First-principles data

With r²SCAN+U, we obtain for CsNiF$_{3}$ (caesium nickel fluoride) in No. 166 a d$_{NN}$(Ni–F) of 2.01 Å and a d$_{NN}$(Cs–F) of 3.07 Å.
With r²SCAN+rVV10, we obtain for AgCSO3F3 in R-3 a phonon free energy F$_{ph}$(50 K) of 87 meV/atom, a phonon free energy F$_{ph}$(100 K) of 82 meV/atom, a phonon free energy F$_{ph}$(200 K) of 67 meV/atom, a phonon free energy F$_{ph}$(298 K) of 44 meV/atom, a phonon free energy F$_{ph}$(600 K) of -57 meV/atom and a phonon free energy F$_{ph}$(1000 K) of -242 meV/atom.
With r²SCAN+U, we obtain for Mg$_{2}$MnTaO$_{6}$ (magnesium manganese tantalum oxide) in No. 1 (temp. 600 K) a phonon frequency below which 50% of the heat is carried of 66 cm⁻¹ and a phonon frequency below which 90% of the heat is carried of 251 cm⁻¹.
With HSE06 with spin–orbit coupling, we obtain for SrAu$_{2}$SnSe$_{4}$ (strontium gold tin selenide) in No. 23 an intrinsic electrical conductivity in the a direction divided by the relaxation time at 600 K of 1.3e-05 ×10¹⁸ per Ω m s, an intrinsic electrical conductivity in the a direction divided by the relaxation time at 900 K of 0.0015 ×10¹⁸ per Ω m s, an intrinsic σ/τ along b at 600 K of 1.2e-05 ×10¹⁸ per Ω m s, an intrinsic σ/τ along b at 900 K of 0.0015 ×10¹⁸ per Ω m s, an intrinsic c-axis conductivity per unit relaxation time (σ$_{c}$/τ) at T = 600 K of 1.5e-05 ×10¹⁸ per Ω m s and an intrinsic c-axis conductivity per unit relaxation time (σ$_{c}$/τ) at T = 900 K of 0.0022 ×10¹⁸ per Ω m s.
With DFT (r2SCAN), we obtain for Rb$_{2}$PbO$_{3}$ (rubidium lead oxide) in No. 36 a specific heat at constant volume at 298 K of 0.311 J/g·K.
With DFT (r2SCAN), we obtain for BiRuO4 in C2/c a frequency of the highest phonon mode of 760 cm⁻¹, a first moment of the normalized phonon density of states of 337 cm⁻¹, a T$_{D}$ derived from the average phonon frequency of 647 K, a max. phononic bandgap width of 0 cm⁻¹, a zero-point energy (ZPE) of 62.7 meV/atom and a specific heat at constant volume at 298 K of 0.313 J/g·K.
With r²SCAN+U, we obtain for Co$_{3}$Sb$_{4}$O$_{6}$F$_{6}$ in No. 146 a phonon free energy F$_{ph}$(50 K) of 51 meV/atom, a phonon free energy F$_{ph}$(100 K) of 48 meV/atom, a phonon free energy F$_{ph}$(200 K) of 34 meV/atom, a phonon free energy F$_{ph}$(298 K) of 12 meV/atom, a phonon free energy F$_{ph}$(600 K) of -97 meV/atom and a phonon free energy F$_{ph}$(1000 K) of -298 meV/atom.
Calculations on Al$_{2}$Te$_{5}$ (aluminum telluride) in No. 87 (temp. 300 K) with r²SCAN+rVV10 yield a median phonon MFP for thermal transport of 54 nm, a median group velocity v$_{g}$ of the heat carriers of 1.7 km s⁻¹ and a median relaxation time τ of the heat carriers of 28 ps.
Calculations on Nb$_{2}$Se (niobium selenide) in No. 12 (temp. 300 K) with DFT (r2SCAN) (remark: metallic, and in good metals electrons carry most of the heat; the lattice part leaves out scattering by electrons, so may be too high) yield an electron thermal conductivity k$_{e}$ at 300 K (WF law) of 6.7 W/(m·K), a phonon thermal conductivity (κ$_{ph}$) of 7.0 W/(m·K), a lattice thermal conductivity κ$_{l}$ in the absence of isotopic disorder of 7.2 W/(m·K), a lattice thermal conductivity at a grain size of 100 nm of 4.9 W/(m·K), a phonon thermal diffusivity D$_{ph}$ of 3.4 mm²/s, a ρc_v of 2.08 MJ/(m³ K) and a heat-capacity-weighted anharmonic linewidth-to-frequency ratio in percent of 0.52.
With DFT (r2SCAN), we obtain for Cr2N in P-31m a ΔV$_{ZP}$/V$_{static}$ of 0.91 % of volume, a volume V at T = 300 K of 10.41 Å³/atom, a ρ(300 K) of 6.27 g/cm³, a static bulk modulus B$_{0}$ of 176 GPa, a bulk modulus (0 K) of 167 GPa and a bulk modulus (300 K) of 163 GPa. Experiment gives it a volume of 9.97 Å³/atom (diffraction), a density of 6.51 g/cm³ (X-ray density) and a bulk modulus of 275 GPa.
With DFT (r2SCAN), we obtain for Lu$_{7}$YO$_{12}$ (lutetium yttrium oxide) in No. 24 a square root of the a-axis mean-square displacement of O at 298 K of 0.072 Å, an rms vibrational amplitude of O in the b direction at 298 K of 0.072 Å and a √⟨u_c²⟩ of O at 298 K of 0.072 Å.
Calculations on Mg$_{3}$VO$_{4}$ (magnesium vanadium oxide) in No. 65 (temp. 300 K) with r²SCAN+U yield a phonon thermal conductivity along the a axis of 31 W/(m·K), a lattice contribution to the b-axis thermal conductivity of 28 W/(m·K) and a c-axis lattice thermal conductivity of 36 W/(m·K).